crystal  space group  system  theory  remark  result  measured
tetragonal AgNiSc2  P4/mmm, tetragonal  -  GGA-PBEsol  -  formation enthalpy -0.40 eV atom⁻¹  -
Ti6Cd2C  Fm-3m  -  r²SCAN  -  density 5.897 g/cm^3; average nearest-neighbour interatomic distance 2.305 Å; cell length a 8.389 Å; average nearest-neighbor distance at the 12-coordinate Cd site 2.966 Å  -
rhombohedral MoInN2  R-3m, rhombohedral  -  LDA  doubtful: it includes the strain energy of another functional's geometry  formation enthalpy -0.40 eV atom⁻¹  -
cubic BiPtMgLi  F-43m, cubic  -  WC  -  density of states N(E) averaged over approximately EF ± 0.2 eV 0.221 states/eV per atom; mean Fermi velocity ⟨vF⟩ 6.369 10⁵ m/s  -
orthorhombic Hg4BeSe3S2  Imm2, orthorhombic  -  HSE  doubtful: it includes the strain energy of another functional's geometry  formation enthalpy -0.35 eV atom⁻¹  -
hexagonal Al2CuInO4  P-6m2, hexagonal  -2.25% axial strain along [11-20] at fixed cross-section  GGA-PBEsol  -  average nearest-neighbour interatomic distance 1.926 Å; shortest Al nearest-neighbour distance 1.898 Å; longest Al–neighbour distance in the first coordination sphere 1.927 Å  -
hexagonal BiAuCa  P63/mmc, hexagonal  -  GGA-PBEsol  -  volume 26.5 Å^3/atom  BiAuCa (F-43m): volume 26.80 Å³/atom (diffraction)
trigonal PbGe13Si2  P3m1, trigonal  -  AM05  -  density of states N(E) averaged over approximately EF ± 0.4 eV 0.100 states/eV per atom  -